{"compound": "rhombohedral TaSe2", "space_group": "#166", "system": "under uniaxial strain of -2.25% in the [11-20] direction", "method": "LDA", "remark": "without LO-TO splitting", "highest-frequency Γ mode without LO–TO splitting [cm^-1]": 275}
{"compound": "monoclinic SiP", "space_group": "#12", "system": "under uniaxial strain of -1.5% in the [010] direction", "method": "PET-MAD-S 1.6+D3(BJ) (machine-learned potential)", "remark": "without LO-TO splitting", "highest-frequency Γ mode without LO–TO splitting [cm^-1]": 532, "expt.": "unstrained SiP (Cmc21): highest zone-centre phonon 554 cm⁻¹ (polarised Raman)"}
{"compound": "ZnN2F2", "space_group": "C2/m", "system": "at 0.5 GPa", "method": "vdW-DF2", "remark": "without LO-TO splitting", "highest-frequency Γ mode without LO–TO splitting [cm^-1]": 2419}
{"compound": "tetragonal Zr2TiCu", "space_group": "#123", "system": "biaxially strained by +3% in the (100) plane, cell otherwise fixed", "method": "SevenNet-0 (machine-learned potential)", "remark": "without LO-TO splitting", "highest-frequency Γ mode without LO–TO splitting [cm^-1]": 145}
{"compound": "cubic NbCoPb", "space_group": "#216", "method": "LDA", "remark": "without LO-TO splitting", "highest-frequency Γ mode without LO–TO splitting [cm^-1]": 244}
{"compound": "orthorhombic Ta2WTi3", "space_group": "#38", "method": "GGA-PBEsol", "remark": "without LO-TO splitting", "highest-frequency Γ mode without LO–TO splitting [cm^-1]": 238}
{"compound": "t-HfO2", "system": "+1.2% (100) biaxial strain", "method": "GGA-PBEsol", "remark": "without LO-TO splitting", "highest-frequency Γ mode without LO–TO splitting [cm^-1]": 663, "expt.": "unstrained HfO2 (P21/c): highest zone-centre phonon 773 cm⁻¹ (Raman scattering)"}
{"compound": "monoclinic AuMgBi", "space_group": "#12", "system": "lattice fixed to that of AgMgBi", "method": "GGA-PBEsol", "remark": "without LO-TO splitting", "highest-frequency Γ mode without LO–TO splitting [cm^-1]": 239}
{"compound": "rhombohedral As2S2Se", "space_group": "#166", "system": "lattice fixed to that of Sb2S2Se", "method": "LDA", "remark": "without LO-TO splitting", "highest-frequency Γ mode without LO–TO splitting [cm^-1]": 254}
{"compound": "BaHSBr", "space_group": "P63mc", "method": "r2SCAN+D3(BJ)-ATM", "remark": "without LO-TO splitting", "highest-frequency Γ mode without LO–TO splitting [cm^-1]": 2713}
{"compound": "rhombohedral MgGeN2", "space_group": "#160", "system": "under uniaxial strain of -0.5% in the [0001] direction", "method": "GGA-PBEsol", "remark": "without LO-TO splitting", "highest-frequency Γ mode without LO–TO splitting [cm^-1]": 825}
{"compound": "tetragonal KRb3Sr4Bi4", "space_group": "#107", "system": "+1.2% (001) biaxial strain", "method": "HSE06", "remark": "without LO-TO splitting", "highest-frequency Γ mode without LO–TO splitting [cm^-1]": 142}
{"compound": "rhombohedral ordered GaAs0.25Sb0.75", "space_group": "#160", "method": "GGA-PBEsol", "remark": "without LO-TO splitting", "highest-frequency Γ mode without LO–TO splitting [cm^-1]": 247}
{"compound": "chalcopyrite ZnGeP2", "method": "GGA-PBEsol", "remark": "without LO-TO splitting", "highest-frequency Γ mode without LO–TO splitting [cm^-1]": 388, "expt.": "highest zone-centre phonon 399 cm⁻¹ (optical phonon spectroscopy)"}
{"compound": "Pb5S4Se", "space_group": "I4/mmm", "method": "GGA-PBEsol", "remark": "without LO-TO splitting", "highest-frequency Γ mode without LO–TO splitting [cm^-1]": 218}
{"compound": "rhombohedral Sc2ZnAl3", "space_group": "#166", "method": "LDA", "remark": "without LO-TO splitting", "highest-frequency Γ mode without LO–TO splitting [cm^-1]": 465}
{"compound": "W3Cu2", "space_group": "I4/mmm", "method": "PET-OMat-S (machine-learned potential)", "remark": "without LO-TO splitting", "highest-frequency Γ mode without LO–TO splitting [cm^-1]": 210}
{"compound": "tetragonal NbRuNiAl", "space_group": "#119", "system": "at 8 GPa", "method": "HSE06", "remark": "without LO-TO splitting", "highest-frequency Γ mode without LO–TO splitting [cm^-1]": 362}
{"compound": "A15 W", "method": "spline MEAM (force field)", "remark": "without LO-TO splitting", "highest-frequency Γ mode without LO–TO splitting [cm^-1]": 244}
{"compound": "tetragonal Sr2Mg2SiGe", "space_group": "#99", "method": "PET-MAD-S 1.6 (machine-learned potential)", "remark": "without LO-TO splitting", "highest-frequency Γ mode without LO–TO splitting [cm^-1]": 296}
{"compound": "tetragonal ScPt2In", "space_group": "#123", "method": "PET-OMAD-S (machine-learned potential)", "remark": "without LO-TO splitting", "highest-frequency Γ mode without LO–TO splitting [cm^-1]": 283}
{"compound": "Al3GaSb2Bi2", "space_group": "Fmm2", "system": "-1% uniaxial strain along [010]", "method": "PET-OMat-S (machine-learned potential)", "remark": "without LO-TO splitting", "highest-frequency Γ mode without LO–TO splitting [cm^-1]": 306}
{"compound": "monoclinic Lu2BiAsO8", "space_group": "#5", "system": "biaxially strained by +2.4% in the (001) plane, cell otherwise fixed", "method": "r²SCAN", "remark": "without LO-TO splitting", "highest-frequency Γ mode without LO–TO splitting [cm^-1]": 753}
{"compound": "trigonal BeZn2Te3", "space_group": "#156", "system": "at 2 GPa", "method": "HSEsol", "remark": "without LO-TO splitting", "highest-frequency Γ mode without LO–TO splitting [cm^-1]": 497}